Fe3Si4 [I4/mmm] was studied in PET-OMat-S (machine-learned potential) (remark: without LO-TO splitting), where its highest phonon wavenumber at q = 0 (without LO–TO splitting) equals 478 cm-1.

ordered Mg0.75Cd0.25O [P-43m] (in the Mg3ZnO4 lattice) was studied in r2SCAN, where its average nearest-neighbor distance equals 1.951 Å and its average distance from the Cd site to its 4 nearest neighbors equals 2.128 Å.

BeZn2STe2 [P6_3mc] was studied in SCAN, where its calculated energy gap equals 0.88 eV.

Ir2CoAl3 [P-3m1] was studied in PBEsol, where its in-plane ρλ product equals 19.11 10⁻¹⁶ Ω m², its ρλ along the c-axis equals 19.79 10⁻¹⁶ Ω m², its Voigt-Reuss-Hill Poisson ratio ν_VRH equals 0.299, its longitudinal sound velocity vl (polycrystalline) equals 5.686 km s⁻¹, its vt (polycrystal) equals 3.042 km s⁻¹ and its ΘD (elastic) equals 432.8 K.

Na2Ag2TiS4 [C222] was studied in r2SCAN, where its theoretical density equals 3.377 g/cm³, its average nearest-neighbor distance equals 2.507 Å, its length of lattice vector a equals 5.814 Å, its lattice parameter b equals 12.59 Å, its c-axis length equals 5.880 Å and its average distance from the Na site to its 18 nearest neighbors equals 3.679 Å.

Mg2SiS4 [Fd-3m] was studied in r2SCAN+D3(BJ), where its V/N equals 18.5 Å³/atom.

chalcopyrite CdSiAs2 (biaxial ε∥ = -1%, (100) plane) was studied in HISS, where its calculated Eg (direct) equals 1.933 eV, its ΔE vs. the undeformed cell equals 1.684 meV atom⁻¹ and its direction-averaged in-plane stress σip (positive for tension) equals -1.159 GPa. In the lab, CdSiAs2 (chalcopyrite, I-42d) shows a band gap of 1.52 eV (300 K, direct, undoped).

NbRuAl [Cmcm] was studied in HSE06, where its calculated energy gap equals 0.00 eV.

AgCuPS4 [I-4] was studied in r2SCAN, where its length of lattice vector a equals 5.929 Å, its c-axis length equals 8.612 Å, its theoretical density equals 3.627 g/cm³, its average nearest-neighbor distance equals 2.149 Å, its minimum distance from Ag to its nearest neighbors equals 2.522 Å and its maximum first-shell Ag–neighbour separation r_max equals 2.522 Å.

Within WC, Ta4SbC2As [P-6m2] is found to have a calculated energy gap of 0.00 eV.

Within PBEsol, ordered CaMg2Te0.5S2.5 [C2/m] is found to have a theoretical density of 3.159 g/cm³, an average nearest-neighbor distance of 2.659 Å, a length of lattice vector a of 20.01 Å, a lattice parameter b of 3.864 Å, a c-axis length of 6.713 Å and a lattice angle β of the conventional cell of 109.6 degrees.

Sc4Ga2CN [P-3m1] was studied in HSE06, where its calculated energy gap equals 0.00 eV.

Pt2AgAu5 [I4/mmm] (-3% strain along the [110] axis, no transverse cell relaxation) was studied in PET-OMAD-S (machine-learned potential) (remark: without LO-TO splitting), where its highest phonon wavenumber at q = 0 (without LO–TO splitting) equals 193 cm-1.

Within r2SCAN, Zr3Ti3Al2Si [P-62m] is found to have a V/N of 18.7 Å³/atom.

Within vdW-DF-C09, BaInSnH [P3m1] is found to have a calculated energy gap of 0.39 eV.

Within r2SCAN+D3(BJ), Na2ZnSiSe4 [I-42m] is found to have an ε(0) of 11.8.

ScCuO2 [P-421m] was studied in GAM (remark: without LO-TO splitting), where its highest phonon wavenumber at q = 0 (without LO–TO splitting) equals 497 cm-1.

Ag3Sb11 [Cm] was studied in r2SCAN, where its calculated Eg (direct) equals 0.732 eV.

Within r2SCAN, Sn2Nb2O7 [C2/m] is found to have a ΔHf of -2.27 eV/atom.

AlP [P-6m2] was studied in r2SCAN+D3(BJ), where its V/N equals 16.4 Å³/atom.

NaLi2ScP2 [P-3m1] was studied in mBJ, where its calculated Eg (direct) equals 1.397 eV.

Within PBEsol, ordered AlAs0.5Sb0.5 [P3m1] (biaxial ε∥ = -1%, (0001) plane) is found to have a V/N of 25.5 Å³/atom.

Within PBEsol, Cd2AlNO2 [Cmc2_1] (remark: doubtful) is found to have an average electronic part of the relative permittivity of 5.599 and a n∞ (orientational average) of 2.366.

Within GFN1-xTB (tight binding), GaAs [P6_3/mmc] is found to have a V/N of 19.8 Å³/atom. As measured, GaAs (F-43m) has a volume of 22.59 Å³/atom (diffraction).

Within r2SCAN, Ni2Ge [P6_3/mmc] (biaxial ε∥ = +0.5%, (11-20) plane) is found to have a V/N of 11.6 Å³/atom.

Within LC-ωPBE, K3Cd2Cl7 [I4/mmm] is found to have a calculated Eg (direct) of 9.982 eV.

Within PET-MAD-S 1.6 (machine-learned potential), CaSiF6 [R-3] is found to have a V/N of 13.4 Å³/atom.

Within PBEsol, GeNi3Si2 [P4mm] is found to have a DOS near EF (about ±0.2 eV) of 0.549 states/eV per atom, an elastic stiffness constant C11 of 214.5 GPa, an elastic stiffness constant C12 of 96.99 GPa, an elastic stiffness constant C13 of 135.4 GPa, an elastic stiffness constant C33 of 316.5 GPa and an elastic stiffness constant C44 of -5.91 GPa.

B2 CoGa (biaxial ε∥ = +3%, (111) plane) was studied in PBEsol, where its DOS near EF (about ±0.2 eV) equals 0.749 states/eV per atom, its avg. Fermi velocity vF equals 2.556 10⁵ m/s, its ΔE vs. the undeformed cell equals 24.84 meV atom⁻¹ and its direction-averaged in-plane stress σip (positive for tension) equals 10.94 GPa.

Within PET-MAD-S 1.6 (machine-learned potential), TiV5W2 [I4/mmm] is found to have a bulk modulus of 159 GPa.

Within PBEsol, WRh2Al [P4/mmm] is found to have a ΘD (elastic) of 475.2 K.

Within DD-r2SCANH, B1 MgO (biaxial ε∥ = +1.2%, (110) plane) is found to have a calculated energy gap of 8.20 eV. Experimentally, unstrained MgO (cubic, Fm-3m) has a band gap of 7.5 eV.